Cu2SnS3 (Cmc2_1, no. 36), (100) surface, 11.4 Å film; r2SCAN; ionization energy 5.01 eV; vs expt.: Cu2SnS3 (Cc): ionisation energy 5.18 eV (powder, photoemission yield spectroscopy)
Rb2ZrBr6 (Fm-3m, no. 225); MS1; formation energy -1.81 eV per atom
TiIrZn2 (F-43m, no. 216), substitutional Nb impurity at the Ti site, 1 in 8; r2SCAN; substitution energy 0.59 eV
ordered W0.5Mo0.5, (111)-oriented film, about 7 Å thick; r2SCAN; density of states within about 0.2 eV of the Fermi level 0.802 states/eV per atom